HSE06 hybrid DFT run on NaLaS2 (R-3m) finished: computed lowest direct bandgap = 3.879 eV
HSE06 hybrid DFT run on BaSrZr2O6 (Amm2, orthorhombic), +2.4% uniaxial strain along [001], other dimensions held finished: computed lowest direct bandgap = 5.120 eV
DFT-LDA run on CdZn2S2Se (Imm2, orthorhombic), on the lattice of MgZn2S2Se finished: computed lowest direct bandgap = 1.156 eV
PBE0@PBE run on zincblende tin monocarbide finished: computed lowest direct bandgap = 1.845 eV
PBEsol0 run on LaCuOSe (lanthanum copper oxyselenide) (P4/nmm, tetragonal), -0.5% biaxial strain in the (110) plane finished: computed lowest direct bandgap = 3.337 eV [experiment: unstrained LaCuOSe (ZrCuSiAs type, P4/nmm): band gap 2.8 eV]
GLLB-SC run on otavite (cadmium(II) carbonate) finished: computed lowest direct bandgap = 5.731 eV
GW (G0W0@PBE) run on SrTiO3 (strontium titanium oxide) (Amm2, orthorhombic) finished: computed lowest direct bandgap = 3.806 eV [experiment: SrTiO3 (perovskite, Pm-3m): smallest direct gap 3.75 eV (ellipsometry)]
GGA-PBEsol run on Lu2ScAlO6 (R-3) finished: computed lowest direct bandgap = 4.183 eV
HSE06 hybrid DFT run on ZnSnGe2O4 (I4mm, tetragonal) finished: computed lowest direct bandgap = 1.901 eV
GLLB-SC run on wurtzite GaN (P63mc) finished: computed lowest direct bandgap = 2.899 eV [experiment: band gap 3.4 eV (wurtzite, optical)]
HSE06 hybrid DFT run on Ta2O5 (tantalum(V) oxide) (Cmmm, orthorhombic) finished: computed lowest direct bandgap = 4.227 eV [experiment: Ta2O5 (Amm2): band gap 4.0 eV (powder, diffuse reflectance)]
mBJ run on Mg3Zn5O8 (P3m1, trigonal) finished: computed lowest direct bandgap = 2.913 eV
GGA-PBE run on ZrSn2S6, sheet finished: computed lowest direct bandgap = 1.292 eV
GW (G0W0@PBEsol) run on KLaTi2O6 (P4/mmm), started as Amm2 finished: computed lowest direct bandgap = 3.651 eV
HSEsol run on CdZnSSe (P3m1, trigonal), +3.6% uniaxial strain along [0001] finished: computed lowest direct bandgap = 1.353 eV [experiment: Cd0.5Zn0.5S0.5Se0.5 (wurtzite, P63mc): band gap 2.43 eV (film, 300 K, optical transmission)]
HSE06@PBE run on Al4B3P7 (Cm, monoclinic), +1% biaxial strain in the (001) plane, other dimensions held finished: computed lowest direct bandgap = 1.758 eV
LAK run on CaMgOS (R3m), at 2.5 GPa finished: computed lowest direct bandgap = 3.237 eV
HSE06@PBE run on SnSb2Te4, sheet finished: computed lowest direct bandgap = 0.944 eV
HSE06@PBE run on RbReO4 (rubidium perrhenate) (I4_1/a, tetragonal) finished: computed lowest direct bandgap = 6.001 eV
GGA-PBEsol run on cubic BaTiO3 (Pm-3m), +1.5% biaxial strain in the (001) plane, other dimensions held finished: computed lowest direct bandgap = 1.828 eV [experiment: unstrained BaTiO3 (Pm-3m): band gap 3.41 eV (thermal gap from high-temperature equilibrium conductivity (above 600 C), conductivity minimum vs PO2)]
PBE+D3(BJ) run on 3R-molybdenum(IV) selenide (R3m, rhombohedral), +0.75% biaxial strain in the (0001) plane finished: computed lowest direct bandgap = 1.470 eV [experiment: unstrained MoSe2 (P63/mmc): smallest direct gap 1.42 eV (bulk)]
TPSS run on ZrCl4 (zirconium(IV) chloride) (P2/c, monoclinic) finished: computed lowest direct bandgap = 3.766 eV
GW (G0W0@PBE) run on ScInN2 (R-3m, rhombohedral), -2% biaxial strain in the (0001) plane finished: computed lowest direct bandgap = 3.164 eV
PBE0 run on PbF4 (I4/mmm) finished: computed lowest direct bandgap = 4.864 eV